Simulation summary

## KSbP2S6 [P21]
r²SCAN results
mean atomic volume: 26 Å^3/atom
measured: volume 24.63 Å³/atom (293 K, diffraction)

## Ag2TeS3 [Cc], (11-2) surface
r2SCAN+rVV10 results
surface energy: 0.4 J m⁻²